P (Cmce), +0.5% biaxial strain in the (010) plane by DFT (LDA) → volume per atom 17.1 A^3/atom [expt.: unstrained P (Cmce): volume = 19.03 Å³/atom (293 K, diffraction)]
WMo7N8 (Cm), -1.5% biaxial strain in the (010) plane by DFT-PBE → volume per atom 10.0 A^3/atom
Pb3ZrSn2O9 (No. 38) by SevenNet-l3i5 (machine-learned potential) → volume per atom 14.7 A^3/atom
Gd2MnGa8 (P4/mmm) by PBE+U → a 4.295 Å, c-axis length 11.38 Å